r²SCAN gives YHg₂ (P6/mmm) a formation energy of -0.5 eV per atom.
HSE predicts that Na₂Ti₆O₁₃ (C2/m) has a formation energy of -3.0 eV per atom. When it is measured, the formation enthalpy is -6320 kJ/mol, or -3.12 eV/atom (powder, 298.15 K, hydrofluoric acid solution calorimetry).
r²SCAN gives Li₂ZrF₆ (P3̄1m) a volume of 11 Å³ per atom. In experiments on it, the volume is 11.12 Å³/atom (diffraction).
r²SCAN gives BaMgMo₂O₈ (P3̄m1) a density of 3.96 g/cm³, an energy above competing phases of 19 meV/atom and a cohesive energy of 5.75 eV/atom.
rev-vdW-DF2 predicts that PbSc₂Br₄Cl₄ (P2) has a computed band gap of 2.3 eV.
r²SCAN predicts that YPd₂Sb (Fm3̄m) has a share of sunlight that a flat surface absorbs of 49 %, a plasmonic quality −ε1/ε2 at 633 nm of 0.19, a reflectance at 633 nm of 62 % and a transmittance of daylight through a film 10 nm thick of 32 %.
PBEsol, quasi-harmonic to first order predicts that Al₄Si₇P₅ (P4̄m2) has a mean linear thermal expansion at 300 K by PBEsol of 2.9 10⁻⁶/K, a mean linear thermal expansion from 300 to 1000 K by PBEsol of 4.0 10⁻⁶/K, a mean Grüneisen parameter at 300 K by PBEsol of 0.44 and a thermal pressure coefficient at 300 K by PBEsol of 0.75 MPa/K.
r²SCAN predicts that trigonal FeGa₂S₄ has a hole mass in the heaviest direction of 13.22 mₑ, a holes' distance to the next band at their edge of 0.04 eV, an electrons' least distance to the next band, among the states near their edge of 0.00 eV, a holes' least distance to the next band, among the states near their edge of 0.00 eV, a distance from the electrons' edge to the other spin's of 0.00 eV and a distance from the holes' edge to the other spin's of 0.00 eV.
r²SCAN gives TlClO2 (Cmcm) a net magnetic moment of 0.0 μB per atom.
HSE06+D3 gives La₃GeI₅ (P2₁/m) a volume of 38 Å³ per atom.
GGA-PBEsol gives half-Heusler MgCuSb a formation energy of -0.3 eV per atom.
HSE gives Ba₂SrAsN (Cmcm) a computed least direct gap of 1.40 eV, a density of 5.11 g/cm³ and an energy above competing phases of 31 meV/atom.
HSE predicts that RbCd(NO₂)₃ (R3) has a computed least direct gap of 4.30 eV and a density of 3.49 g/cm³.
r²SCAN+rVV10 predicts that TlPSe2S (Immm) (remark: without LO-TO splitting) has a highest zone-center phonon frequency of 514 cm⁻¹.
r²SCAN+rVV10 gives Ca₃BiF₄ (P4/mmm) a net magnetic moment of 0.0 μB per atom.
r²SCAN gives BeGa₂S₄ (I4̄) a formation energy of -0.9 eV per atom.